In7P5As2 (P1) by r²SCAN => lattice constant a 4.219 Å, lattice constant b 9.424 Å, lattice constant c 10.33 Å
Y$_6$As$_5$Bi (C2/m, No. 12) by r²SCAN => lattice constant a 7.243 Å, lattice constant b 12.53 Å, lattice constant c 7.233 Å, density 5.993 g/cm³, mean distance to the nearest neighbour 2.896 Å, β of the conventional cell 109.5 °
La$_3$RuTe$_2$ (I4/mmm, No. 139) by r²SCAN => lattice constant a 4.521 Å, lattice constant c 18.94 Å
high-pressure delta-divanadium pentoxide by r²SCAN => lattice constant a 11.85 Å, lattice constant b 4.646 Å, lattice constant c 5.343 Å; vs experiment: a = 11.972, b = 4.702, c = 5.325 Å (powder, X-ray diffraction, on the paper's own axes)